Calculated properties

CsCl-type RbBr (space group Pm-3m) / MACE-MPA-0 (machine-learned potential) (remark: without LO-TO splitting) / highest zone-center phonon: 66 cm-1 [lab value: RbBr (Fm-3m): highest zone-centre phonon = 88 cm⁻¹ (film, far-infrared transmission)]
BaAl2SnO6 (space group R32) / PBEsol / volume: 11.1 Å³/atom
trigonal Mg3Sb2 (space group P-3m1, No. 164) / PW91 / volume: 26.9 Å³/atom [lab value: volume = 26.18 Å³/atom (diffraction)]
monoclinic Mg10GeBi (space group C2, No. 5), at 1.5 GPa / PBE / density of states within about 0.4 eV of the Fermi level: 0.435 states/eV per atom
ilmenite AgBiO3, (0001) plane strained biaxially by -1.6% / PBEsol / lattice constant a: 5.612 Å / lattice constant c: 15.77 Å / density: 8.450 g/cm³ / mean distance to the nearest neighbour: 2.162 Å / shortest distance from Bi to its first shell of neighbours: 2.128 Å / longest distance from Bi to its first shell of neighbours: 2.189 Å [lab value: unstrained AgBiO3 (R-3): a = 5.641, c = 16.118 Å (neutron powder diffraction); unstrained AgBiO3 (ilmenite-type, R-3): density = 8.18 g/cm³ (296 K, from unit cell, neutron powder diffraction)]
hexagonal CoBi (space group P63/mmc, No. 194) / AM05 / formation energy: 0.34 eV/atom
monoclinic SnGe4SeTe4 (space group Cm, No. 8) / PBEsol / lattice constant a: 7.379 Å / lattice constant b: 4.172 Å / lattice constant c: 17.20 Å / density: 6.317 g/cm³ / mean distance to the nearest neighbour: 2.797 Å / β of the conventional cell: 97.51 °
orthorhombic SrGa2In2 (space group Imm2, No. 44), (010) plane strained biaxially by -0.8% / SevenNet-l3i5 (machine-learned potential) / volume: 25.8 Å³/atom
cubic LiLaHfTiO6 (space group F-43m, No. 216), at 2.5 GPa / r²SCAN / volume: 12.3 Å³/atom
cubic Mg15Tb6Fe8Ge (space group Fm-3m, No. 225) / PBE / formation energy: 0.16 eV/atom
PtS2, two-dimensional structure / PBE / ionization potential: 6.36 eV
trigonal Ga2AlPAs2 (space group P3m1, No. 156), (0001) plane strained biaxially by -1% / PBE / volume: 22.3 Å³/atom
tetragonal ZnCuO2 (space group P4/mmm, No. 123) / MACE-MPA-0 (machine-learned potential) / lowest optical phonon at the zone centre (negative if imaginary): 115.9 cm⁻¹
cubic NbP (space group F-43m, No. 216) / PBEsol / formation energy: -0.02 eV/atom
rhombohedral Pb2HfTiO6 (space group R3m, No. 160) / LDA / volume: 12.8 Å³/atom
monoclinic Zr2GeSi3 (space group C2, No. 5) / PBEsol / formation energy: -0.66 eV/atom
tetragonal CoNi4Si10 (space group I4/mmm, No. 139), (001) plane strained biaxially by +2% / PET-OMat-S (machine-learned potential) / energy relative to the unstrained cell: 4.801 meV/atom / mean in-plane stress, positive in tension: 2.971 GPa
monoclinic GaB2Sb3 (space group Cc, No. 9) / PBEsol / density: 6.029 g/cm³ / mean distance to the nearest neighbour: 2.329 Å / lattice constant a: 6.754 Å / lattice constant b: 11.74 Å / lattice constant c: 6.705 Å / β of the conventional cell: 108.9 °
orthorhombic RuNiGeSi (space group Pmn21, No. 31), -3% uniaxial deformation along [100], cell otherwise fixed / PBEsol / calculated band gap: 0.00 eV
tetragonal BaSrHf2O6 (space group P4/mmm, No. 123), uniaxially strained by -2% along [001] / SevenNet-l3i5 (machine-learned potential) / volume: 14.3 Å³/atom
ZrHfO4 (space group P-4m2) / PBE (remark: doubtful) / static dielectric constant: 137.8 [lab value: Hf0.5Zr0.5O2 (alloy): static permittivity = 61 (10 nm film, 1 kHz, zero bias, oxygen-deficient (0.1 s ozone dose), mixed orthorhombic/tetragonal, small-signal capacitance)]
tetragonal In2BiSe4 (space group P4/nnc, No. 126) / PBEsol / electron effective mass: 0.28 m_e
PbSiGe2 (space group P3m1), -0.75% uniaxial strain along [0001] / SevenNet-0 (machine-learned potential) / energy relative to the unstrained cell: 0.181 meV/atom / uniaxial stress, positive in tension: -0.271 GPa
Li4MnCo3O8 (space group R-3m), -2% biaxial strain in the (0001) plane / PBE (remark: doubtful: the average over energy may be far from the value at the Fermi level itself, and can even change the other way) / spin polarisation near the Fermi level: -74.64 %